DFT results

PBEsol gives NbTaCN [P3] (2/2 superlattice) a calculated band gap of 0.0 eV.

PBE gives BiNa2SbS3Te [Cm] (3/3 superlattice) an electron effective mass of 0.22 m_e.

optB88-vdW predicts that a sheet of WS2 (two layers, turned 180°, S over W) has an ionization potential of 5.5 eV.

PBE+D3(BJ) gives an ultrathin sheet of molybdenum selenide MoSe2 (180°-twisted bilayer with Se in the hollow position) a binding energy of the two layers of 0.486 J/m².

r2SCAN gives Sb2FeGaO6 [R3] (remark: not the ground state; doubtful: it includes the strain energy of another functional's geometry) a formation energy of -1.6 eV/atom.

PBE+D3 predicts that a sheet of Sb2Se2Te (two layers, parallel, Se over Se) (remark: doubtful) has an electron affinity of 4.0 eV.

PBE predicts that the magnesium cadmium sulfide MgCd3S4 [P-43m] has a volume of 25 Å³/atom.

PBE predicts that the hafnium vanadium oxide HfVO4 [I-4m2] has a largest spin moment on one atom of 1.174 μB.

PBE+D3(BJ) gives an ultrathin sheet of MoSTe (bilayer, parallel stacking, Te over S) a lattice constant a of 3.318 Å, a mean distance to the nearest neighbour of 2.515 Å, a height between the outermost atoms of 10.45 Å and a spacing of the two layers' centres of 7.061 Å.

LDA gives double perovskite MoZnBa2O6 a volume of 13 Å³/atom.

PET-OMat-S (machine-learned potential) predicts that In2B2N2SbAs [R3m] (1/1 superlattice) has a bulk modulus of 95 GPa.

PBEsol gives CsSnBr2Cl [P4/mmm] (remark: doubtful: the gap is so narrow that the bands may be inverted) a hole mass (harmonic mean over directions) of 0.031 m_e.

r2SCAN+rVV10 gives a sheet of SbGaSe2S (two layers, turned 180°, Se over Sb) (remark: doubtful) an electron affinity of 4.8 eV.

r2SCAN predicts that ScVSi2 [Pmn21] (remark: doubtful: it includes the strain energy of another functional's geometry) has a formation energy of -0.6 eV/atom.

TPSS predicts that ZrNbC2 [P4/mmm] has a density of states within about 0.4 eV of the Fermi level of 0.312 states/eV per atom.

PBEsol+D3 predicts that AlInSbAs [P3m1] (3/3 superlattice) has a calculated band gap of 0.0 eV.

PBE gives AlInAsP [Pmm2] a hole mass (harmonic mean over directions) of 0.186 m_e.

LDA gives an ultrathin sheet of GeSc2Se2Te2 (bilayer, parallel stacking, Se over Te) a binding energy of the two layers of 0.112 J/m².

PBE predicts that In2Ga2P2SbAs [Pmm2] (1 + 1 superlattice) has a density of 4.907 g/cm³, a mean distance to the nearest neighbour of 2.523 Å, a lattice constant a of 4.182 Å, a lattice constant b of 4.235 Å, a lattice constant c of 11.99 Å and a mean distance from As to its 4 nearest neighbours of 2.583 Å.

Measurements on NiTe2 (P-3m1) find a formation enthalpy of -21 kcal/mol (298 K). MACE-MPA-0 (machine-learned potential) predicts that melonite (NiTe2) has a formation energy of -0.3 eV/atom.

When ZnSiO3 (C2/c) is measured, the volume is 11.05 Å³/atom (diffraction). SevenNet-l3i5 (machine-learned potential) predicts that ZnSiO3 [C2/m] has a volume of 10 Å³/atom.

GW (G₀W₀@PBE) gives GaAlN2 [P3m1] a calculated band gap of 4.3 eV.

PBE predicts that MoWO6 [P21/m] (2 + 2 superlattice) has a bulk modulus of 106 GPa.

MS2 predicts that PdIr intermetallic [P-3m1] (4/4 superlattice) has a density of states within about 0.4 eV of the Fermi level of 1.508 states/eV per atom.

PBE+D3(BJ) predicts that an ultrathin sheet of indium gallium sulfide InGaS2 (parallel-stacked bilayer with S in the hollow position) (remark: doubtful) has an ionization potential of 5.7 eV.

PBEsol gives ZnMgSi2S6 [P1] (1/1 superlattice) a density of 2.635 g/cm³, a mean distance to the nearest neighbour of 2.149 Å, a lattice constant a of 6.060 Å, a lattice constant b of 6.231 Å, a lattice constant c of 6.503 Å and a mean distance from Zn to its 4 nearest neighbours of 2.342 Å.

SevenNet-0 (machine-learned potential) predicts that In2PSb [R3m] has a volume of 31 Å³/atom.

PBE gives the titanium aluminum bismuth antimonide Ti4Al2BiSb [Pmmm] (1/1 superlattice) a calculated band gap of 0.0 eV.

LDA predicts that CdMgSi2P4 [I-4] has an electron effective mass of 0.41 m_e.

optB88-vdW gives the ruthenium zinc germanide Ru2ZnGe [P4/mmm] a volume of 14 Å³/atom.

r2SCAN gives InSn intermetallic [P3m1] (4/4 superlattice) a density of 7.220 g/cm³, a mean distance to the nearest neighbour of 3.313 Å, a lattice constant a of 3.396 Å, a lattice constant c of 21.51 Å, a mean distance from In to its 12 nearest neighbours of 3.354 Å and a mean distance from Sn to its 12 nearest neighbours of 3.370 Å.

PBE gives Ir2Cu3Ni3 [P2/m] (3 + 3 superlattice) a magnetic moment of 0.2 μB/atom.